Simulation summary

NaCl-type BaO / HSE / calculated E_g: 3.3 eV [experiment: band gap = 4.2 eV (single crystal)]
hafnium nickel silicide Hf2NiSi2 in C2/m / HSE / calculated E_g: 0.0 eV
cesium mercury bromide Cs2Hg3Br8 in C2/m / HSE / calculated E_g: 3.6 eV
potassium sodium neptunium fluoride KNa2NpF6 in R3 / HSE / calculated E_g: 3.1 eV
LaSeF in Pnma / HSE / calculated E_g: 4.0 eV [experiment: LaSeF (P4/nmm): band gap = 2.3 eV (powder, diffuse reflectance)]
CuGaTeS in I212121 / HSE / calculated E_g: 1.3 eV
SrMn(CO3)2 in R-3 / HSE / calculated E_g: 5.5 eV
LiIn(CO3)2 in R-3 / HSE / calculated E_g: 5.4 eV
BaSi(PO4)2 in C2/m / GW (G₀W₀@r2SCAN) / calculated E_g: 8.8 eV
Cd2TeO5 in C2/c / HSE / calculated E_g: 2.2 eV
lanthanum gold antimonide LaAu3Sb2 in P-1 / HSE / calculated E_g: 0.0 eV
ordered LiIn0.5Al0.5Te2 in I-4 / HSE / calculated E_g: 2.6 eV